Simulation summary

NiCo2Fe4Mn3 in Pmmm, #47 by PBEsol (remark: doubtful) → lattice parameter along the a axis 2.438 Å, b 3.480 Å, c lattice constant 12.22 Å, ρ 9.044 g/cm3, average distance from each atom to its closest neighbor 2.428 Å, minimum atomic pair distance r_min 2.425 Å
Hf3ZrCo4 in R-3m by r²SCAN → lattice parameter along the a axis 4.495 Å, c lattice constant 22.03 Å
RhMn3Ti4 in Pmmm, #47 by r²SCAN (remark: doubtful) → lattice parameter along the a axis 3.015 Å, b 4.305 Å, c lattice constant 8.448 Å
FeCrCoO4 in Imma, #74 by r²SCAN (remark: not the ground state) → lattice parameter along the a axis 5.870 Å, b 5.923 Å, c lattice constant 8.422 Å
NiCo2Rb2S4 in Fmmm, #69 by HSE06 → lattice parameter along the a axis 5.871 Å, b 9.934 Å, c lattice constant 14.18 Å
Sn2GaNb5 in C2/c, #15 by PBEsol → lattice parameter along the a axis 11.76 Å, b 10.59 Å, c lattice constant 5.115 Å
Ti3HfO8 in Cm, #8 by HSE06 → lattice parameter along the a axis 10.55 Å, b 3.832 Å, c lattice constant 7.622 Å
NiZnAs in P4/nmm by r²SCAN → lattice parameter along the a axis 3.943 Å, c lattice constant 5.528 Å
HfSe in I4_1md, #109, point defect Ti_Hf, 1 in every 18 substituted by r²SCAN → lattice parameter along the a axis 3.544 Å, c lattice constant 12.26 Å, doped-site bond distance d_avg, averaged over the 6 nearest neighbours 2.670 Å, ΔV/V (per-atom volumes) -0.542 %
MoW2TaS8 in Cm, #8, point defect P_S (site 1 of 8), 1 in every 32 substituted by r2SCAN+D3(BJ) → lattice parameter along the a axis 25.00 Å, b 3.218 Å, c lattice constant 5.574 Å, doped-site bond distance d_avg, averaged over the 3 nearest neighbours 2.423 Å, ΔV/V (per-atom volumes) -0.264 %
Pd2GeO6, point defect F_O (next to 2 Ge and 1 Pd) in a sheet, 1 in every 30 substituted by HSE06 → lattice parameter along the a axis 2.969 Å, b 15.52 Å, thickness t measured between outermost atomic centres 2.208 Å, doped-site bond distance d_avg, averaged over the 3 nearest neighbours 2.149 Å, relative change in area per atom 0.793 %
Al4InAu3Ca2 in P-4m2, #115 by r²SCAN → lattice parameter along the a axis 4.358 Å, c lattice constant 10.93 Å
NiFe2P in I-4, #82 by r²SCAN → lattice parameter along the a axis 8.989 Å, c lattice constant 4.403 Å, ρ 7.519 g/cm3, average distance from each atom to its closest neighbor 2.255 Å, minimum atomic pair distance r_min 2.207 Å [measured: a = 9.04, c = 4.462 Å (rhabdite, Ni3P type, single crystal, natural meteorite crystal, X-ray diffraction)]
B2 AlOs by r²SCAN → lattice parameter along the a axis 2.997 Å, ρ 13.40 g/cm3, average distance from each atom to its closest neighbor 2.595 Å, minimum atomic pair distance r_min 2.595 Å [measured: a = 3.001 Å, density 13.288 g/cm³ (X-ray)]
La3CaTe4 in Cmmm, #65 by r²SCAN → lattice parameter along the a axis 9.174 Å, b 12.93 Å, c lattice constant 4.556 Å
InCuCoNb in F-43m, #216, point defect Ga_Co, 1 in every 8 substituted by r²SCAN → lattice parameter along the a axis 6.202 Å, doped-site bond distance d_avg, averaged over the 8 nearest neighbours 2.777 Å, ΔV/V (per-atom volumes) 1.784 %
Cr2B in I4/mcm, #140, point defect Co_Cr, 1 in every 16 substituted by r²SCAN → lattice parameter along the a axis 5.103 Å, c lattice constant 4.225 Å, doped-site bond distance d_avg, averaged over the 15 nearest neighbours 2.497 Å, ΔV/V (per-atom volumes) -0.674 %
GaZnAgSe3 in Cm, #8 by r²SCAN → lattice parameter along the a axis 13.56 Å, b 4.008 Å, c lattice constant 5.928 Å
ZrHf3Sr4O12 in P-1, #2, point defect P_O (site 6 of 6), 1 in every 24 substituted by HSE06 → lattice parameter along the a axis 5.782 Å, b 5.789 Å, c lattice constant 8.478 Å, doped-site bond distance d_avg, averaged over the 2 nearest neighbours 2.473 Å, ΔV/V (per-atom volumes) 3.668 %
In2SbSe in P4/mmm, #123 by r²SCAN → lattice parameter along the a axis 4.230 Å, c lattice constant 5.928 Å
PtBa2LiO6 in Fm-3m, #225, point defect Co_Pt, 1 in every 4 substituted by r²SCAN → lattice parameter along the a axis 8.081 Å, doped-site bond distance d_avg, averaged over the 6 nearest neighbours 1.831 Å, ΔV/V (per-atom volumes) -0.344 %
Cr2W3N5 in P-6m2, #187, point defect Nb_W (site 2 of 2), 1 in every 12 substituted by r²SCAN → lattice parameter along the a axis 2.807 Å, c lattice constant 13.80 Å, doped-site bond distance d_avg, averaged over the 6 nearest neighbours 2.222 Å, ΔV/V (per-atom volumes) 0.371 %
MnPbMg2O6 in R3, #146, point defect Li_Mg (site 1 of 2), 1 in every 8 substituted by r²SCAN → lattice parameter along the a axis 5.184 Å, c lattice constant 13.77 Å, doped-site bond distance d_avg, averaged over the 6 nearest neighbours 2.127 Å, ΔV/V (per-atom volumes) -0.630 %
Mo3WS4Te4 in Cm, #8, point defect As_Te (site 4 of 4), 1 in every 16 substituted by r2SCAN+D3(BJ) → lattice parameter along the a axis 27.13 Å, b 3.352 Å, c lattice constant 5.786 Å, doped-site bond distance d_avg, averaged over the 3 nearest neighbours 2.544 Å, ΔV/V (per-atom volumes) -1.278 %
Pt5Fe in P-62m, #189, point defect Mn_Fe, 1 in every 6 substituted by r²SCAN → lattice parameter along the a axis 4.796 Å, c lattice constant 4.524 Å, doped-site bond distance d_avg, averaged over the 12 nearest neighbours 2.781 Å, ΔV/V (per-atom volumes) 0.265 %
NiBaO3 in P6_3mc, #186, point defect Be_O, 4.17% Be doping by PBEsol → lattice parameter along the a axis 5.594 Å, c lattice constant 4.875 Å, doped-site bond distance d_avg, averaged over the 2 nearest neighbours 1.417 Å, ΔV/V (per-atom volumes) 2.386 %
GaIn2As2Sb in P-3m1, #164 by PBEsol → lattice parameter along the a axis 3.941 Å, c lattice constant 10.17 Å, ρ 6.931 g/cm3, average distance from each atom to its closest neighbor 2.785 Å, minimum atomic pair distance r_min 2.696 Å
Al3FeSi2 in Pbcn, #60, point defect Ga_Si, 1 in every 8 substituted by r²SCAN → lattice parameter along the a axis 6.063 Å, b 6.063 Å, c lattice constant 9.378 Å, doped-site bond distance d_avg, averaged over the 9 nearest neighbours 2.644 Å, ΔV/V (per-atom volumes) 1.022 %
NbTa4Ti3C4 in P3m1, #156, point defect Sc_Ti (site 1 of 3), 8.33% Sc doping by r²SCAN → lattice parameter along the a axis 3.097 Å, c lattice constant 19.80 Å, doped-site bond distance d_avg, averaged over the 3 nearest neighbours 2.259 Å, ΔV/V (per-atom volumes) 0.740 %
Al3InP4 in Pc, #7, point defect Pb_In, 1 in every 4 substituted by r²SCAN → lattice parameter along the a axis 7.599 Å, b 6.857 Å, c lattice constant 7.573 Å, doped-site bond distance d_avg, averaged over the 4 nearest neighbours 2.680 Å, ΔV/V (per-atom volumes) 1.124 %
CoBaS2O8 in R-3, #148 by r²SCAN → lattice parameter along the a axis 4.895 Å, c lattice constant 21.95 Å
Rb2CuAuCl2Br4 in I4/mmm by r²SCAN → lattice parameter along the a axis 7.498 Å, c lattice constant 10.70 Å, ρ 4.537 g/cm3, average distance from each atom to its closest neighbor 2.650 Å, minimum atomic pair distance r_min 2.161 Å